Simulation summary

* LaInF6 (Fm-3m): DFT-PBEsol calculated Eg 6.11 eV
* YSc₂InN₄ (I4/mmm), ε = +2% along [110], all other strain components zero: GW (G0W0@PBEsol) calculated Eg 1.64 eV
* Rb2CuAuC4 (Pmmm): GW (G0W0@HSE06) calculated Eg 3.78 eV
* Sr₂CuCoSi₂ (P4̄m2): hybrid DFT (HSE06) calculated Eg 0.00 eV
* ordered Mg₀.₄Cd₀.₆S (R3m): MN15 calculated Eg 4.02 eV
* Mg₂Zn₃Al (R3̄m), (0001) plane strained biaxially by +1.6%, remaining dimensions unchanged: N12 calculated Eg 0.00 eV
* anticotunnite Li₂O: HISS calculated Eg 8.61 eV; vs observed: Li2O (Fm-3m): band gap = 8.0 eV
* Y₂O₂IBr (C2/m): M08-SO calculated Eg 5.05 eV
* Lu₂ZnC (P6₃/mmc), in the Sc₂ZnC lattice: DFT-PBEsol calculated Eg 0.00 eV
* delafossite PtCoO₂: HSE12s calculated Eg 0.00 eV; vs observed: band gap = 0 eV (delafossite 3R, metallic, no gap)
* B₃P₂Sb (P3m1), (0001) in-plane biaxial strain of +0.5%: hybrid DFT (HSE06) calculated Eg 0.90 eV
* LaO₂ (C2/m): CAM-B3LYP calculated Eg 8.57 eV